Computed values

Li$_{2}$MoO$_{6}$Te in P2$_{1}$/c, geometry optimized with r2SCAN
functional: B3LYP
theoretical direct band gap: 4.73 eV

FeGeO$_{6}$H$_{6}$ in P1
functional: r2SCAN+D4
theoretical direct band gap: 1.18 eV

Bi12TiO20 in I23, on the r2SCAN structure
functional: PBE0
theoretical direct band gap: 4.65 eV

monoclinic Sm$_{2}$O$_{3}$
functional: revPBE
remark: 4f levels left out
theoretical direct band gap: 3.93 eV
experimental value: Sm2O3 (B-form, C2/m): optical gap = 5.04 eV (film, 298 K, UV absorption edge)

CdTbCsSe$_{3}$ in Cmcm, geometry: r2SCAN-rVV10
functional: HSE06
remark: 4f levels left out
theoretical direct band gap: 3.10 eV
experimental value: band gap = 2.67 eV (single crystal, (010) face)

cubic FeS$_{2}$, geometry optimized with r2SCAN
functional: HSE06 with spin-orbit coupling
theoretical direct band gap: 2.20 eV

double perovskite Ba2MgWO6 in Fm-3m, on the r2SCAN structure
functional: G0W0@HSE06
theoretical direct band gap: 5.13 eV

diamond cubic Si in Fd$\bar{3}$m
functional: r2SCAN+D4
theoretical direct band gap: 2.74 eV
experimental value: smallest direct gap = 3.3 eV (298 K)

spinel Sc$_{2}$CdS$_{4}$, geometry optimized with r2SCAN
functional: HSE06 with spin-orbit coupling
theoretical direct band gap: 1.94 eV
experimental value: band gap = 2.3 eV (spinel)

trigonal SbI$_{3}$
functional: HSEsol
theoretical direct band gap: 2.65 eV
experimental value: band gap = 2.3 eV

7M-Ta$_{2}$Ca$_{2}$O$_{7}$
functional: HSE06+D3
theoretical direct band gap: 5.12 eV

triclinic CuWO4 in P-1
functional: HSE06
theoretical direct band gap: 3.67 eV

ICl in P21/c
functional: HSE06+D3
theoretical direct band gap: 2.95 eV

rock-salt KBr in Fm-3m, on the r2SCAN+rVV10 structure
functional: G0W0@r2SCAN
theoretical direct band gap: 7.62 eV
experimental value: band gap = 7.4 eV

K$_{2}$CeP$_{2}$O$_{8}$ in I4$_{1}$/amd, geometry optimized with r2SCAN
functional: r2SCANh
theoretical direct band gap: 2.70 eV
experimental value: K2CeP2O8 (P21/c): band gap = 2.46 eV (optical absorption)

pyrite-type MnSe$_{2}$, geometry optimized with r2SCAN
functional: r2SCAN0
theoretical direct band gap: 2.77 eV